First-principles data

Q: What does DFT (r2SCAN) give for K2Mn4GeS3 [Amm2]?
A: The volume is 22.6 Å³/atom.

Q: What does DFT (r2SCAN) give for CrVO4-type titanium orthosilicate?
A: The volume is 10.9 Å³/atom.

Task: estimate the HSEsol result for Ca3SeS2 [I4/mmm].
Answer: volume 23.5 Å³/atom

Q: What does DFT (r2SCAN) give for CuCr(SO4)3 [R-3]?
A: The volume is 12.3 Å³/atom.

Q: What does r²SCAN+U give for Li2FeSnO4 [C2/c]?
A: The volume is 10.2 Å³/atom.

Task: estimate the DFT (PBE) result for BaB2O3F2 [P63cm].
Answer: volume 11.3 Å³/atom

Q: What does r²SCAN+D3 give for BaZn2BiSb [Pnma]?
A: The volume is 28.2 Å³/atom.

Experimentally, DyTiGe (P4/nmm) has a volume of 20.63 Å³/atom (diffraction).
Q: What does DFT (PBE) give for DyTiGe [P4/nmm]?
A: The volume is 21.1 Å³/atom.

As measured, Na2CO3 (C2/m) has a volume of 11.56 Å³/atom (295 K, diffraction).
Task: estimate the DFT (PBE) result for sodium carbonate (Na2CO3) [P6_3/mcm].
Answer: volume 11.3 Å³/atom

Task: estimate the r²SCAN+U result for KMnNO4 [R-3].
Answer: volume 13.0 Å³/atom

Measurements on Re3B (Cmcm) find a volume of 12.21 Å³/atom (diffraction).
Task: estimate the DFT (r2SCAN) result for Re3B [Cmcm].
Answer: volume 12.3 Å³/atom

Task: estimate the DFT (r2SCAN) result for Sc2Ta6Be2C9 [R-3m].
Answer: volume 10.7 Å³/atom